DFT results

Formula & Space group & Case & Functional & Remark & Result & observed \\
\hline
Ta-V-Ni-Mg compound TaV$_2$Ni$_6$Mg$_3$ & Cmmm, #65 & - & PET-OMat-S (machine-learned potential) & - & shear modulus (VRH average) 53.44 GPa; VRH Young's modulus 139.7 GPa; Hill-averaged Poisson ratio 0.307; polycrystalline P-wave velocity 5.112 km/s; polycrystalline transverse sound velocity 2.698 km/s; Debye temperature derived from elastic moduli 378.6 K & - \\
gallium aluminum indium nitride (Ga$_4$AlInN$_6$) & Cmmm, #65 & -0.8% [001] uniaxial strain & PET-OMat-S (machine-learned potential) & - & softest optical mode frequency at q = 0 (negative if unstable) 23.07 1/cm & - \\
Ag$_6$SeO$_6$ & R-3, #148 & lattice parameters set to Ag$_6$TeO$_6$ values & HSE06 & - & calculated minimum vertical band gap 1.327 eV & - \\
L12 TiPt$_3$ & - & -2% [110] uniaxial strain & PBEsol+D3(BJ) & - & mean atomic volume 14.3 A^3/atom & unstrained TiPt3 (Pm-3m): volume = 14.80 Å³/atom (diffraction) \\
lithium actinium osmium selenide (LiAc$_2$OsSe$_6$) & Fm-3m, #225 & - & BEEF-vdW & - & mean atomic volume 24.6 A^3/atom & - \\
sodium chromium sulfide (NaCrS$_2$) & P-3m1, #164 & - & MGGAC & - & net spin moment 0.75 μ_B/atom & - \\
zirconium tantalum tungsten carbide (ZrTaW$_2$C$_4$) & C2/m, #12 & - & AM05 & - & density of states within about 0.2 eV of the Fermi energy 0.241 states/eV per atom & - \\
CoAl5 & P-3m1 & on the lattice of PtAl5 & r2SCAN & - & net spin moment 0.14 μ_B/atom & - \\
Sc$_2$In$_2$As$_3$F$_3$ & C2, #5 & - & PBEsol & - & strong-absorption onset (α = 10 μm⁻¹) 1.261 eV; reflectivity R(λ = 589 nm) 41.44 %; refractive index at 589 nm 3.679; imaginary refractive index (589 nm) 1.798; refractive index at 193 nm 1.258; imaginary refractive index (193 nm) 1.588 & - \\
hafnium titanium tungsten silicide (HfTiW$_2$Si$_2$) & Amm2, #38 & - & MACE-MPA-0 (machine-learned potential) & - & softest optical mode frequency at q = 0 (negative if unstable) 72.62 1/cm & - \\
iron chromium telluride (FeCr$_2$Te$_4$) & C2/m, #12 & - & MS0 & - & net spin moment 1.18 μ_B/atom & - \\
BaCaScTiO$_6$ & F-43m, #216 & - & HSE06 & without LO-TO splitting & highest-frequency Γ mode without LO–TO splitting 793 1/cm & - \\